Formula; Space group; System; Theory; Remark; Result; experimental value
Sc2Ru3Fe3C2; P-4m2; -; PET-OMat-S (machine-learned potential); -; mean atomic volume 12.5 Å³/atom; -
Pb2HfTiO6; Pmm2; -0.8% biaxial strain in the (001) plane; PBE; without LO-TO splitting; ω_max(Γ) 714 cm-1; -
HfNbN2; R-3m; -; PW91; -; mean atomic volume 11.4 Å³/atom; -
TeSe5; C2; C2 order with 17% unlike pairs; HSEsol; doubtful: it includes the strain energy of another functional's geometry; E − E(C2 order, 33% unlike pairs) 2.772 meV atom⁻¹; -
RbO; F-43m; -; r2SCAN; -; mean atomic volume 31.2 Å³/atom; -
SbI3; -; two-dimensional crystal, -0.8% biaxial strain in its plane; LDA; without LO-TO splitting; ω_max(Γ) 194 cm-1; -
AgCrSeTe; R3m; -1.5% biaxial strain in the (0001) plane; PBEsol; -; "unit-cell edge length a 4.239 Å; unit-cell parameter c 20.04 Å; mass per unit volume 5.855 g/cm3; mean distance to the closest neighbouring atom 2.444 Å; shortest bond length from Te to its first coordination sphere 2.621 Å; maximum distance from Te to its first-shell neighbors 2.759 Å"; -
CrNiAs; P-62m; -3.6% biaxial strain in the (0001) plane, other dimensions held; PBE; -; "mean distance to the closest neighbouring atom 2.352 Å; shortest bond length from Cr to its first coordination sphere 2.462 Å; maximum distance from Cr to its first-shell neighbors 2.811 Å"; -
BaSrHf2O6; P4/mmm; -; PBEsol; without LO-TO splitting; ω_max(Γ) 783 cm-1; -
GaS; -; two-dimensional crystal, +1.2% biaxial strain in its plane; PBE0; -; VBM depth below vacuum 7.13 eV; -
Fe5Co2Pd2Mn; Amm2; -; PBEsol; -; "mass per unit volume 9.294 g/cm3; mean distance to the closest neighbouring atom 2.418 Å; unit-cell edge length a 2.731 Å; lattice parameter b 4.125 Å; unit-cell parameter c 21.09 Å; average Mn-site bond length (12 nearest neighbors) 2.536 Å"; -
Cd2Hg2Cl3I5; Pmm2; +3% biaxial strain in the (001) plane, other dimensions held; HSE06@PBE; -; computed bandgap 2.12 eV; -
Ca2TiSnO6; P4/mmm; -; PBE; -; hole effective mass mh* harmonically averaged over directions 1.246 m0; -
face-centered cubic Zr; -; -; PBE; -; mean atomic volume 23.2 Å³/atom; Zr (Im-3m): volume 23.72 Å³/atom (diffraction)
HfRuSi; F-43m; -; SevenNet-l3i5 (machine-learned potential); -; lowest zone-centre optic mode frequency (negative when imaginary) 84.72 cm-1; -
InGa2Al2N5; Cm; +0.8% uniaxial strain along [001]; PBEsol; -; "E_strained − E_unstrained 0.329 meV atom⁻¹; uniaxial stress (+ tensile, − compressive) 1.194 GPa"; -
LuOCl; P4/nmm; -; HSE06; -; computed bandgap 5.99 eV; -
SnAs2Se4; -; two-dimensional crystal; rev-vdW-DF2; -; "mean distance to the closest neighbouring atom 2.707 Å; z_max − z_min of the atomic positions 10.38 Å; unit-cell edge length a 3.880 Å; average As-site bond length (6 nearest neighbors) 2.747 Å"; -
Ga; Cmce; -0.5% biaxial strain in the (100) plane; SevenNet-0 (machine-learned potential); doubtful: it relaxed to a cell whose proportions differ from the given one's by over 8%; "E_strained − E_unstrained 0.080 meV atom⁻¹; direction-averaged in-plane stress σip (positive for tension) -0.139 GPa"; -
Ba2Ta2O7; Fd-3m; -; MACE-MPA-0+D3(BJ) (machine-learned potential); -; "isotropic aggregate VP 5.755 km/s; transverse wave speed cT in a polycrystalline solid 3.213 km/s; elastic Debye temperature θD 430.4 K"; -
InYN2; R3m; -; PBEsol; -; computed minimum direct band gap 0.833 eV; -
Ba2TiTaO6; P4/mmm; -3% biaxial strain in the (110) plane, other dimensions held; MACE-MPA-0 (machine-learned potential); -; "E_strained − E_unstrained 31.65 meV atom⁻¹; direction-averaged in-plane stress σip (positive for tension) -13.53 GPa"; -
Sn2WReS8; Pmm2; -; LDA; doubtful: the cells may differ in a second way, such as a distortion that only some of them made, so their differences needn't come from the stated change; ΔEf -0.50 eV per atom; -
FePd3; Pmmm; -; EAM (force field); -; incompressibility 195 GPa; FePd3 (atomically ordered cubic (Cu3Au type), Pm-3m): bulk modulus 188 GPa (single crystal, high-pressure single-crystal neutron diffraction)
Cu2GePBi; P4mm; -; PBE; -; "mass per unit volume 7.040 g/cm3; mean distance to the closest neighbouring atom 2.557 Å; unit-cell edge length a 3.602 Å; unit-cell parameter c 7.995 Å; average Bi-site bond length (5 nearest neighbors) 2.967 Å"; -
SnSi3C4; P3m1; +0.75% biaxial strain in the (0001) plane; LDA; -; "E_strained − E_unstrained 1.900 meV atom⁻¹; direction-averaged in-plane stress σip (positive for tension) 3.715 GPa"; -
HfZr3Se8; Cmmm; -; PBEsol; -; "mass per unit volume 6.554 g/cm3; mean distance to the closest neighbouring atom 2.803 Å; unit-cell edge length a 9.184 Å; lattice parameter b 13.04 Å; unit-cell parameter c 4.587 Å; average Se-site bond length (4 nearest neighbors) 2.815 Å"; -
W3ZrSe8; P-6m2; -; PBE+D3(BJ); -; ΔEf -0.66 eV per atom; -
InAl6PAs6; Imm2; -; PET-MAD-S 1.6 (machine-learned potential); -; mean atomic volume 23.3 Å³/atom; -
Y2Sc5GaN8; P4/mmm; -; B3LYP; -; computed bandgap 1.62 eV; -
Zn2SnGeO6; R3; -; PBE; doubtful; static relative permittivity 18.7; -
Au2Ag7Sn3; Amm2; +3.6% shear strain between [010] and [100]; r2SCAN; -; computed bandgap 0.00 eV; -